DFT results

LDA+U run on GeSi3O8 in C2/m, at the lattice parameters of SnSi3O8 finished: calculated lowest direct band-gap energy E_dir = 2.432 eV
PBE0 run on LiBaP in P-6m2, on the lattice of LiBaAs finished: calculated lowest direct band-gap energy E_dir = 2.038 eV
HSE06 hybrid DFT run on hexagonal InGaO3 in P63/mmc finished: calculated lowest direct band-gap energy E_dir = 3.479 eV; vs expt.: InGaO3 (β-Ga2O3 type, C2/m): band gap = 3.3 eV (approximate)
DFT (PBE) run on AlInPSb in Pmm2, [100] axis strained uniaxially by +2.25% finished: calculated lowest direct band-gap energy E_dir = 0.463 eV
GW (G0W0@PBE) run on Y2O3 in P6/mmm finished: calculated lowest direct band-gap energy E_dir = 3.882 eV; vs expt.: Y2O3 (cubic, Ia-3): band gap = 5.6 eV
optB88-vdW run on SnGeSiO6 in P2 finished: calculated lowest direct band-gap energy E_dir = 2.935 eV
B3LYP run on InS in Pnnm (remark: doubtful: the result may owe much to the strain of another method's geometry) finished: calculated lowest direct band-gap energy E_dir = 2.914 eV; vs expt.: smallest direct gap = 2.45 eV (single crystal, 290 K, electroreflectance)
HSE06@PBE run on Cd2Mg2P2BrCl in C2, [010] axis strained uniaxially by +1.5% finished: calculated lowest direct band-gap energy E_dir = 2.693 eV
HSE06@PBE run on GaInSe2 in P-6m2, (0001) plane strained biaxially by +1.6%, remaining dimensions unchanged finished: calculated lowest direct band-gap energy E_dir = 0.980 eV
PBE0 run on MgZnO2 in Cm, at 6 GPa finished: calculated lowest direct band-gap energy E_dir = 4.530 eV; vs expt.: MgZnO2 (alloy, P63mc): band gap = 4.5 eV (film)
DFT (PBE) run on chalcopyrite InAgS2 finished: calculated lowest direct band-gap energy E_dir = 0.341 eV; vs expt.: band gap = 1.87 eV (tetragonal chalcopyrite)
DFT (PBE) run on SnTiBa2O6 in Pmm2, +0.5% equibiaxial strain in (010) finished: calculated lowest direct band-gap energy E_dir = 2.129 eV
HSE06@PBE run on PbHfCd2O6 in I4/m finished: calculated lowest direct band-gap energy E_dir = 2.143 eV
SCAN run on alpha-NaS in P-62m finished: calculated lowest direct band-gap energy E_dir = 2.033 eV
HSE06@PBE run on Sn3Ge3N8 in Pm, +2.25% biaxial strain in the (100) plane finished: calculated lowest direct band-gap energy E_dir = 1.648 eV
PBE0 run on Al4AsSb3 in R3m finished: calculated lowest direct band-gap energy E_dir = 1.784 eV